{"formula": "tetragonal ordered Al0.8Ga0.2N", "sg": "I-4m2", "xc": "DFT (PBEsol)", "second-order elastic constant C33 [GPa]": 280.5, "second-order elastic constant C44 [GPa]": 173.1, "VRH Poisson's ratio": 0.256, "HV (empirical estimate) [GPa]": 17.55, "polycrystalline longitudinal sound velocity [km s⁻¹]": 9.581, "aggregate shear-wave velocity VS [km s⁻¹]": 5.487}
{"formula": "Sr3Ga2O6", "sg": "R-3c", "xc": "r2SCAN meta-GGA", "second-order elastic constant C33 [GPa]": 99.35, "second-order elastic constant C44 [GPa]": 20.20, "VRH Poisson's ratio": 0.331, "polycrystalline longitudinal sound velocity [km s⁻¹]": 4.849, "aggregate shear-wave velocity VS [km s⁻¹]": 2.438, "θD from the mean sound velocity [K]": 325.9}
{"formula": "tetragonal BaCsP", "sg": "P4/nmm", "xc": "HSE06 hybrid DFT", "second-order elastic constant C33 [GPa]": 30.48, "second-order elastic constant C44 [GPa]": 1.69, "VRH Poisson's ratio": 0.356}
{"formula": "tetragonal Pt9RuW2", "sg": "P4/mmm", "xc": "DFT (PBEsol)", "second-order elastic constant C33 [GPa]": 401.2, "second-order elastic constant C44 [GPa]": 141.3, "VRH Poisson's ratio": 0.335, "polycrystalline longitudinal sound velocity [km s⁻¹]": 4.664, "aggregate shear-wave velocity VS [km s⁻¹]": 2.324, "θD from the mean sound velocity [K]": 315.2}
{"formula": "trigonal B4P2AsSb", "sg": "P3m1", "xc": "optPBE-vdW", "second-order elastic constant C33 [GPa]": 357.9, "second-order elastic constant C44 [GPa]": 97.91, "VRH Poisson's ratio": 0.143, "HV (empirical estimate) [GPa]": 18.09, "polycrystalline longitudinal sound velocity [km s⁻¹]": 8.046, "aggregate shear-wave velocity VS [km s⁻¹]": 5.193}
{"formula": "SrCaSSe", "sg": "R3m", "xc": "DFT (PBEsol)", "second-order elastic constant C33 [GPa]": 88.53, "second-order elastic constant C44 [GPa]": 42.62, "VRH Poisson's ratio": 0.233, "polycrystalline longitudinal sound velocity [km s⁻¹]": 5.076, "aggregate shear-wave velocity VS [km s⁻¹]": 2.997, "θD from the mean sound velocity [K]": 333.7}
{"formula": "tetragonal CuPt8", "sg": "I4/mmm", "xc": "r2SCAN meta-GGA", "second-order elastic constant C33 [GPa]": 335.5, "second-order elastic constant C44 [GPa]": 97.69, "VRH Poisson's ratio": 0.362, "polycrystalline longitudinal sound velocity [km s⁻¹]": 4.273, "aggregate shear-wave velocity VS [km s⁻¹]": 1.986, "θD from the mean sound velocity [K]": 270.6}
{"formula": "tetragonal Pd6TaMg", "sg": "P4/mmm", "xc": "HISS", "second-order elastic constant C33 [GPa]": 238.8, "second-order elastic constant C44 [GPa]": 98.74, "VRH Poisson's ratio": 0.286, "polycrystalline longitudinal sound velocity [km s⁻¹]": 4.942, "aggregate shear-wave velocity VS [km s⁻¹]": 2.704, "θD from the mean sound velocity [K]": 362.8}
{"formula": "rhombohedral GaIn6As7", "sg": "R3", "xc": "r2SCAN meta-GGA", "second-order elastic constant C33 [GPa]": 113.9, "second-order elastic constant C44 [GPa]": 27.14, "VRH Poisson's ratio": 0.279, "HV (empirical estimate) [GPa]": 4.652, "polycrystalline longitudinal sound velocity [km s⁻¹]": 4.268, "aggregate shear-wave velocity VS [km s⁻¹]": 2.363}
{"formula": "MgZrAu", "sg": "P4/nmm", "xc": "HSE06 hybrid DFT", "second-order elastic constant C33 [GPa]": 94.33, "second-order elastic constant C44 [GPa]": 67.58, "VRH Poisson's ratio": 0.224, "polycrystalline longitudinal sound velocity [km s⁻¹]": 4.075, "aggregate shear-wave velocity VS [km s⁻¹]": 2.431, "θD from the mean sound velocity [K]": 293.9}
{"formula": "PbZrO3", "sg": "R-3", "xc": "DFT (PBEsol)", "second-order elastic constant C33 [GPa]": 16.69, "second-order elastic constant C44 [GPa]": 21.20, "VRH Poisson's ratio": 0.261, "polycrystalline longitudinal sound velocity [km s⁻¹]": 3.251, "aggregate shear-wave velocity VS [km s⁻¹]": 1.849, "θD from the mean sound velocity [K]": 241.3}
{"formula": "Cd5MgSe4Te2", "sg": "P3m1", "xc": "r2SCAN meta-GGA", "second-order elastic constant C33 [GPa]": 76.55, "second-order elastic constant C44 [GPa]": 12.50, "VRH Poisson's ratio": 0.358, "polycrystalline longitudinal sound velocity [km s⁻¹]": 3.554, "aggregate shear-wave velocity VS [km s⁻¹]": 1.670, "θD from the mean sound velocity [K]": 179.1}
{"formula": "La3PdNi2", "sg": "P4/mmm", "xc": "DFT (PBEsol)", "second-order elastic constant C33 [GPa]": 112.6, "second-order elastic constant C44 [GPa]": 10.21, "VRH Poisson's ratio": 0.403, "polycrystalline longitudinal sound velocity [km s⁻¹]": 3.405, "aggregate shear-wave velocity VS [km s⁻¹]": 1.373, "θD from the mean sound velocity [K]": 165.6}
{"formula": "hexagonal Al2Au3La", "sg": "P6/mmm", "xc": "vdW-DF-cx", "second-order elastic constant C33 [GPa]": 189.0, "second-order elastic constant C44 [GPa]": 49.82, "VRH Poisson's ratio": 0.326, "polycrystalline longitudinal sound velocity [km s⁻¹]": 3.951, "aggregate shear-wave velocity VS [km s⁻¹]": 2.007, "θD from the mean sound velocity [K]": 246.5}
{"formula": "tetragonal Cu2AgPS4", "sg": "I-42m", "xc": "N12", "second-order elastic constant C33 [GPa]": 91.99, "second-order elastic constant C44 [GPa]": 36.90, "VRH Poisson's ratio": 0.336, "polycrystalline longitudinal sound velocity [km s⁻¹]": 5.014, "aggregate shear-wave velocity VS [km s⁻¹]": 2.493, "θD from the mean sound velocity [K]": 317.4}
{"formula": "BaZrO3", "sg": "R-3", "xc": "HSE06 hybrid DFT", "second-order elastic constant C33 [GPa]": 133.9, "second-order elastic constant C44 [GPa]": 37.45, "VRH Poisson's ratio": 0.323, "polycrystalline longitudinal sound velocity [km s⁻¹]": 5.411, "aggregate shear-wave velocity VS [km s⁻¹]": 2.764, "θD from the mean sound velocity [K]": 363.6, "expt.": "BaZrO3 (Pm-3m): Poisson's ratio = 0.237 (polycrystal, 96% dense, 298 K), Debye temperature = 544 K (from elastic constants, ultrasonic pulse echo)"}
{"formula": "tetragonal Sn2LiLu", "sg": "P4/nmm", "xc": "HSE06 hybrid DFT", "second-order elastic constant C33 [GPa]": 64.43, "second-order elastic constant C44 [GPa]": 32.04, "VRH Poisson's ratio": 0.235, "polycrystalline longitudinal sound velocity [km s⁻¹]": 3.570, "aggregate shear-wave velocity VS [km s⁻¹]": 2.101, "θD from the mean sound velocity [K]": 244.4}
{"formula": "rhombohedral PtCoTi2Si2", "sg": "R3m", "xc": "DFT (PBEsol)", "second-order elastic constant C33 [GPa]": 229.6, "second-order elastic constant C44 [GPa]": 16.01, "VRH Poisson's ratio": 0.417, "polycrystalline longitudinal sound velocity [km s⁻¹]": 5.282, "aggregate shear-wave velocity VS [km s⁻¹]": 1.988, "θD from the mean sound velocity [K]": 268.7}
{"formula": "Li2ZnSiS4", "sg": "I-4", "xc": "DFT (PBEsol)", "second-order elastic constant C33 [GPa]": 62.49, "second-order elastic constant C44 [GPa]": 32.75, "VRH Poisson's ratio": 0.308, "polycrystalline longitudinal sound velocity [km s⁻¹]": 5.444, "aggregate shear-wave velocity VS [km s⁻¹]": 2.866, "θD from the mean sound velocity [K]": 357.2}
{"formula": "tetragonal SnRb2H5F", "sg": "I4mm", "xc": "AM05", "second-order elastic constant C33 [GPa]": 19.95, "second-order elastic constant C44 [GPa]": 6.16, "VRH Poisson's ratio": 0.294, "polycrystalline longitudinal sound velocity [km s⁻¹]": 2.655, "aggregate shear-wave velocity VS [km s⁻¹]": 1.435, "θD from the mean sound velocity [K]": 182.0}
{"formula": "Ga4SbP3", "sg": "P63mc", "xc": "r2SCAN meta-GGA", "second-order elastic constant C33 [GPa]": 178.0, "second-order elastic constant C44 [GPa]": 40.56, "VRH Poisson's ratio": 0.234, "HV (empirical estimate) [GPa]": 7.499, "polycrystalline longitudinal sound velocity [km s⁻¹]": 5.561, "aggregate shear-wave velocity VS [km s⁻¹]": 3.279}
{"formula": "YGaCO", "sg": "R-3m", "case": "on the lattice of YAlCO", "xc": "r2SCAN meta-GGA", "second-order elastic constant C33 [GPa]": 279.4, "second-order elastic constant C44 [GPa]": 97.65, "VRH Poisson's ratio": 0.249, "polycrystalline longitudinal sound velocity [km s⁻¹]": 7.371, "aggregate shear-wave velocity VS [km s⁻¹]": 4.261, "θD from the mean sound velocity [K]": 593.6}
{"formula": "tetragonal Mo4TiGe3", "sg": "I4/mmm", "case": "lattice fixed to that of TiRu4Ge3", "xc": "r2SCAN meta-GGA", "second-order elastic constant C33 [GPa]": 336.7, "second-order elastic constant C44 [GPa]": 145.1, "VRH Poisson's ratio": 0.385, "polycrystalline longitudinal sound velocity [km s⁻¹]": 6.378, "aggregate shear-wave velocity VS [km s⁻¹]": 2.764, "θD from the mean sound velocity [K]": 388.5}
{"formula": "hexagonal PbTi4SiC2", "sg": "P-6m2", "xc": "r2SCAN meta-GGA", "second-order elastic constant C33 [GPa]": 286.6, "second-order elastic constant C44 [GPa]": 101.8, "VRH Poisson's ratio": 0.222, "polycrystalline longitudinal sound velocity [km s⁻¹]": 6.617, "aggregate shear-wave velocity VS [km s⁻¹]": 3.954, "θD from the mean sound velocity [K]": 538.0}